Simulation summary

MS0 predicts that Ti₂TaMoCu₂ (No. 11) (SL with (m, n) = (2, 2)) (remark: doubtful: it includes the strain energy of another functional's geometry) has an energy of formation of -0.16 eV per atom.
rev-vdW-DF2 gives ordered TlAgSe₀.₅S₀.₅ (No. 99) (SL with (m, n) = (1, 1)) an energy of formation of -0.24 eV per atom.
r2SCAN meta-GGA predicts that Li4ReWS6 (R32) (2 + 2 superlattice) has an energy of formation of -0.91 eV per atom.
PET-OMat-S (machine-learned potential) gives Cu3Au-type NbIr₃ a volume of 15.2 Å³ per atom. In experiments on it, the volume is 14.72 Å³/atom (diffraction).
r2SCAN+rVV10 predicts that Ba₂ZrPbO₆ (No. 12) (remark: doubtful: it includes the strain energy of another functional's geometry) has an energy of formation of -2.90 eV per atom.
r2SCAN meta-GGA predicts that ordered Ba₀.₅Sr₀.₅AuAs (No. 187) (SL with (m, n) = (2, 2)) has a density of 8.140 g/cm³, a mean distance to the nearest neighbour of 2.877 Å, a lattice constant a of 4.529 Å, a lattice constant c of 17.66 Å, a mean distance from Sr to its 12 nearest neighbours of 3.361 Å and a mean distance from Ba to its 12 nearest neighbours of 3.485 Å.
PET-OMat-S (machine-learned potential) predicts that Cu2SnSTe2 (Imm2) has an elastic Debye temperature of 208.2 K.
EAM (force field) predicts that Co₃Pt (No. 59) has a volume of 11.7 Å³ per atom.
DFT (PBEsol) gives La₂CoPdGe₄Si₂ (No. 99) (SL with (m, n) = (2, 2)) a volume of 18.3 Å³ per atom.
rSCAN gives LiNbFePb (F-43m) (remark: doubtful: it includes the strain energy of another functional's geometry) an energy of formation of 0.15 eV per atom.
HSE06 hybrid DFT predicts that ordered AlSb₀.₅As₀.₅ (No. 65) (SL with (m, n) = (3, 3)) has a median energy of the optical transitions of 4.734 eV.
HSE06 hybrid DFT predicts that LiNbO3-type LiTaO₃ has a lattice constant a of 5.139 Å, a lattice constant c of 13.78 Å, a density of 7.455 g/cm³, a mean distance to the nearest neighbour of 1.936 Å and a mean distance from Li to its 6 nearest neighbours of 2.163 Å. Experimentally, it has a = 5.153, c = 13.78 Å (rhombohedral perovskite) and a density of 7.46 g/cm³ (trigonal (3m), single crystal).